Computed values

rSCAN run on ZrTe2, ultrathin sheet finished: ionization potential = 6.0 eV
LDA run on ScB7N8 (Imm2) (remark: doubtful: it includes the strain energy of another functional's geometry) finished: formation energy = -1.0 eV per atom
r2SCAN run on Th3Ge2 (#127), -2.25% biaxial strain in the (001) plane finished: lattice strain perpendicular to the (001) planes = 2.189 %
PBE run on Mg3ZnS4 (Cmmm) finished: calculated energy gap = 1.2 eV
vdW-DF-C09 run on Mg2SnSiN4 (I-4) finished: calculated Eg^dir = 2.579 eV
PBEsol run on PbCdSeTe (#156) finished: hole effective mass (harmonic mean over directions) = 0.509 m₀
PBE run on ordered Si0.5Ge0.25Sn0.25 (#156), +3% biaxial strain in the (0001) plane finished: mean atomic volume = 26 Å^3/atom
TPSS run on B20 MnSi (P213), +1% biaxial strain in the (001) plane finished: electronic density of states near the Fermi level (within about 0.2 eV) = 0.524 states/eV per atom, DOS spin polarization near EF = -67.35 %, highest spin magnetic moment among all atomic sites = 1.040 Bohr magnetons; vs lab value: unstrained MnSi (B20, P213): ordered moment 0.4 μB (for Mn, approximate, low-temperature helical phase)
PET-OMat-S (machine-learned potential) run on theta-Ga2Cu (#123), +4.5% biaxial strain in the (001) plane, other dimensions held (remark: without LO-TO splitting) finished: highest optical phonon frequency at Γ = 195 1/cm
EAM (force field) run on fcc Ti finished: K0 = 99 GPa; vs lab value: Ti (P63/mmc): bulk modulus 108 GPa (polycrystal, annealed, commercial purity)
rigid-ion Morse (force field) run on ordered SrZr0.5Ti0.5O3 (#99) finished: ΔE (vs. Pmm2 phase) = 0.00 meV per atom
PBE+D3(BJ) run on AlB7N8 (Imm2) finished: mean atomic volume = 10 Å^3/atom
WC run on ordered Ge0.25Si0.75O2 (#5) (remark: doubtful: it includes the strain energy of another functional's geometry) finished: formation energy = -2.5 eV per atom
HSE06@PBE run on ZnBe3O4 (#121) finished: calculated energy gap = 6.2 eV
PBEsol run on SnGeSi10 (Cm), +1.2% biaxial strain in the (001) plane (remark: doubtful: the gap is so narrow that the bands may be inverted) finished: hole effective mass (harmonic mean over directions) = 0.189 m₀
PBE run on WC-type ZrTe finished: lattice constant a = 3.785 angstrom, unit-cell parameter c = 3.880 angstrom, density ρ = 7.547 g cm⁻³, mean distance to the closest neighbouring atom = 2.922 angstrom, shortest Zr–neighbor distance in the first coordination shell = 2.922 angstrom, maximum distance from Zr to its first-shell neighbors = 2.922 angstrom; vs lab value: a = 3.763, c = 3.862 Å (diffraction)